- BC₈, sheet, close dopant pair: RPBE calculated widest band gap in the vicinity of the Fermi level 0.469 eV, calculated energy of the lowest unoccupied state relative to the highest occupied state 0.000 eV
- CdZnSe2 (P-4m2), neutral Cd-on-Zn antisite, under +3% of biaxial strain in the (001) plane, 32-atom cell, from the pure elements: PET-OMat-S (machine-learned potential) formation enthalpy 0.13 eV
- TiO₂ (Pnma), (010) face, 3.7 Å thin film: RPBE+U calculated E_g 4.26 eV [expt.: bulk TiO2 (phase not stated): band gap 3.0 eV (bulk)]
- InCu₃O₂ (R-3m): DFT (PBEsol) lowest zone-centre optic mode frequency (negative when imaginary) 73.91 cm-1
- NaLiGa8 (C2/m): DFT (PBEsol) formation energy from the elements -0.14 eV/atom
- MgZnO2 (Pmn21), (100) surface, 6.6 Å film: PBE+D3(BJ) (remark: doubtful: it includes the strain energy of another functional's geometry) surface energy 1.55 J/m^2
- MgGeN₂ (P3m1), (11-20) face, 6.5 Å thin film: r2SCAN+D3(BJ) calculated E_g 1.47 eV [expt.: MgGeN2 (Pna21): band gap 4.28 eV (film, optical transmittance)]
- K₅NaSb₂ (P3m1): PET-OMAD-S (machine-learned potential) largest normal-mode wavenumber at the simulation cell's Brillouin-zone center 148.8 cm-1, alloy formation enthalpy from the P63/mmc parent compounds Na₃Sb and K₃Sb 18.62 meV/atom
- SnGeSeTe (R3m): DFT (PBEsol) unit-cell parameter a 4.177 angstrom, cell length c 20.82 angstrom
- naquite (FeSi), neutral Si vacancy (V_Si), 32-site supercell: DFT (PBE) mean outward relaxation of the nearest neighbours around the defect -0.036 angstrom, max. displacement of host atoms 0.094 angstrom
- SnSiGe₂S₄Se₄ (Pm), neutral S vacancy (V_S) (next to 1 Ge and 2 Si), supercell size: 24 atoms, reference: pure elements: DFT (LDA) (remark: doubtful: it includes the strain energy of another functional's geometry) formation enthalpy 1.43 eV
- MoSeTe (P6₃mc): MACE-MPA-0+D3(BJ) (machine-learned potential) second-order elastic constant C44 13.03 GPa
- tetragonal GeAs, (100) face, 13.1 Å thin film: AM05 work function φ 4.73 eV
- Ti2GeSiO8 (C2), neutral O vacancy (site 1 of 4), 24-atom cell: HSEsol calculated widest band gap in the vicinity of the Fermi level 4.645 eV, calculated energy of the lowest unoccupied state relative to the highest occupied state 4.645 eV
- LiTaO₃ (Cmcm), (010) face, 3.8 Å thin film: PET-OMat-S+D3(BJ) (machine-learned potential) surface energy 3.03 J/m^2
- NiCoSi4 (R-3m): DFT (PBE) electronic density of states near the Fermi level (within about 0.2 eV) 0.190 states/eV per atom